We ran PBEsol on CoIrNi2Cu2 (C2/m, No. 12) and found that its magnetic moment per atom is 0.47 μB per atom.
When YPdGeSi (Cmcm, No. 63) ((010) in-plane biaxial strain of +1%) is calculated with r2SCAN, the atomic volume is 18.8 Å^3/atom.
We ran r2SCAN on Ta8Ru3Zn (P4/mmm, No. 123) (at a pressure of 12 GPa) and found that its volume change is -4.625 %.
When CrRhAu (P4/nmm, No. 129) is calculated with MACE-MPA-0 (machine-learned potential) (remark: not the ground state), the frequency of the lowest Γ-point optical mode (negative values denote imaginary frequencies) is 47.00 cm^-1.
In experiments on Ca3GeO (Imma) at ambient pressure, the band gap is 0.8 eV (powder, diffuse reflectance). When cubic inverse perovskite Ca3GeO (at a pressure of 3 GPa) is calculated with HSE06, the computed min. direct gap is 0.464 eV and the median energy of optical transitions is 3.225 eV.
When HgCdSTe (R3m) is calculated with r2SCAN, the atomic volume is 30.5 Å^3/atom.
When Y2TaN3O (Immm) is calculated with HISS, the average electron effective mass is 0.27 m0.
When LuMoN3 (Ama2, No. 40) is calculated with PBEsol, the average electron effective mass is 1.00 m0.
We ran MACE-MPA-0 (machine-learned potential) on Hf4WN4 (I4/m, No. 87) (remark: without LO-TO splitting) and found that its maximum zone-center phonon frequency (no LO-TO splitting) is 509 cm^-1.
We ran HSE06 on Na2CdBr4 (Cmmm, No. 65) (uniaxial strain ε = -2.25% along [001]) and found that its computed E_gap is 4.37 eV.
We ran vdW-DF2 on In3Ag2Co2Sb3 (P3m1) (at 2 GPa) and found that its atomic volume is 24.6 Å^3/atom.
We ran PBEsol on CrPd2 (P21/m, No. 11) ((001) in-plane biaxial strain of -2.4%) and found that its mean density of states in a window of roughly ±0.4 eV centred on E_F is 1.129 states/eV per atom, its largest single-site spin moment (m_max) is 2.710 μB, its E(ε) − E(0) is 12.90 meV atom⁻¹ and its average in-plane stress (tensile positive) is -6.346 GPa.